rhombohedral K₃B₆O₁₀Br (space group R3m), r²SCAN-relaxed geometry by QSGW → calculated least direct gap 9.61 eV
ScCl3 (space group R-3) by optB88-vdW → calculated least direct gap 3.73 eV
SrSeO4 (space group P21/c) by DFT-HSE06 → calculated least direct gap 6.07 eV
perovskite erbium orthoferrite by r2SCANh (remark: 4f levels left out) → calculated least direct gap 3.07 eV [measured: ErFeO3 (Pnma): band gap 2.1 eV (nanostructure)]
cubic sodium telluride (space group Fm3̄m), structure from r2SCAN with the rVV10 vdW correction by an optimally tuned hybrid with spin-orbit coupling → calculated least direct gap 3.95 eV
tetragonal Tl₂CdSnSe₄ (space group I4̄2m) by rVV10 → calculated least direct gap 0.60 eV [measured: band gap 1.39 eV (optical)]
YVO4 (space group I41/amd), on the r2SCAN structure by GLLB-SC → calculated least direct gap 4.96 eV [measured: band gap 3.8 eV]
monoclinic BaSnS₂ (space group P2₁/c) by r2SCAN0 → calculated least direct gap 3.26 eV [measured: band gap 2.4 eV (monoclinic)]
CsGeB3O7 (space group Pna21) by HSE06+D3 → calculated least direct gap 6.82 eV [measured: band gap 5.76 eV]
NaClO3 (space group P213) by DFT-HSE06 → calculated least direct gap 7.70 eV
pyrochlore yttrium dititanate (space group Fd3̄m) by r2SCAN+D3 → calculated least direct gap 3.32 eV
LiInS2 (space group Pna21), on the r2SCAN structure by DD-r2SCANH with spin-orbit coupling → calculated least direct gap 4.04 eV [measured: band gap 3.54 eV (single crystal)]
orthorhombic bismuth oxyiodate (space group Pca2₁) by revPBE → calculated least direct gap 2.81 eV
perovskite gadolinium manganite by PBE0 → calculated least direct gap 2.95 eV
ilmenite-type sodium bismuthate, r²SCAN-relaxed geometry by evGW0 → calculated least direct gap 3.41 eV
monoclinic Bi₃O₄Cl (space group C2/c), r²SCAN-relaxed geometry by evGW0 → calculated least direct gap 4.23 eV